triclinic C12H10N2Te2 in No. 1 by HSE06+D3 -> calculated smallest direct gap 2.559 eV
rhombohedral Al5 As4 In2 P3 in No. 160 by M06-2X -> calculated smallest direct gap 4.106 eV
Sr4ZnCdGe4O2S12 in P-4 by HSE12s -> calculated smallest direct gap 3.832 eV
rhombohedral Bi1 O6 Sb1 Sc2 in No. 146 by HSE -> calculated smallest direct gap 4.481 eV
cubic Bi1 Li3 O4 in No. 217 by GW (G0W0@r2SCAN) -> calculated smallest direct gap 3.402 eV, median energy of the optical transitions 9.591 eV
HgCl2 in Pnma by HSE06+D3 -> calculated smallest direct gap 4.347 eV [observed: optical gap 4.45 eV (300 K, optical absorption edge)]
SrPbSn2O6 in I-42m, -1.5% biaxial strain in the (100) plane by HSE -> calculated smallest direct gap 3.835 eV, median energy of the optical transitions 9.368 eV, energy relative to the unstrained cell 6.354 meV/atom, mean in-plane stress, positive in tension -4.954 GPa
monoclinic C4H7BrINS2 in No. 9, at 3 GPa by DSH -> calculated smallest direct gap 4.310 eV
monoclinic As1 Ga3 S2 Se1 in No. 8 by r2SCAN+rVV10 -> calculated smallest direct gap 0.568 eV
orthorhombic Ge2 N2 O1 in No. 36, +2% uniaxial strain along [010], other dimensions held by PBE0@PBE -> calculated smallest direct gap 5.024 eV
orthorhombic Ca4 Hg1 S1 Te4 in No. 71 by evGW0@r2SCAN -> calculated smallest direct gap 1.822 eV
rhombohedral Ag2 Cl6 K1 Sb1 in No. 146 by GGA-PBEsol -> calculated smallest direct gap 2.867 eV
CSe2 in Pnma by DD-PBE0+SOC -> calculated smallest direct gap 3.753 eV
cubic Ge2 O6 Pb1 Sr1 in No. 225 by HSE -> calculated smallest direct gap 1.901 eV
orthorhombic Ba3 O4 Sr1 in No. 65 by revM11 -> calculated smallest direct gap 8.609 eV
tetragonal Be1 Te2 Zn1 in No. 115, +1.5% biaxial strain in the (001) plane, other dimensions held by HSE06@PBE -> calculated smallest direct gap 2.784 eV
trigonal Bi2 S3 in No. 159, +1.6% biaxial strain in the (0001) plane by PBEsol+D3 -> calculated smallest direct gap 1.100 eV [observed: Bi2 S3 (Pnma): smallest direct gap 1.7 eV (electrodeposited film)]
orthorhombic N2 O1 S1 Sb2 Th4 in No. 21 by v2-sregTM -> calculated smallest direct gap 0.372 eV
hexagonal Se2 W1 in No. 187, +1.8% shear strain between [11-20] and [1-100] by LDA -> calculated smallest direct gap 1.504 eV [observed: unstrained Se2 W1 (P63/mmc): smallest direct gap 1.62 eV (spectroscopic ellipsometry)]
triclinic Br3 I1 in No. 2, at 2 GPa by DD-r2SCANH -> calculated smallest direct gap 2.034 eV
CsNa2PO4 in I-42m, on the lattice of CsNa2VO4 by DD-RSH-CAM -> calculated smallest direct gap 8.076 eV
tetragonal Ca1 O6 Pb2 Ti1 in No. 99, +1.5% biaxial strain in the (001) plane by GGA-PBEsol -> calculated smallest direct gap 1.859 eV
monoclinic Fe1 P4 Ru1 in No. 10, +2% biaxial strain in the (001) plane by HSE -> calculated smallest direct gap 1.546 eV, hole mass (harmonic mean over directions) 0.350 m_e, energy relative to the unstrained cell 15.99 meV/atom, mean in-plane stress, positive in tension 9.474 GPa
monoclinic As2 Ca3 Mg1 N2 Zn2 in No. 6 by HSE -> calculated smallest direct gap 1.224 eV, median energy of the optical transitions 4.478 eV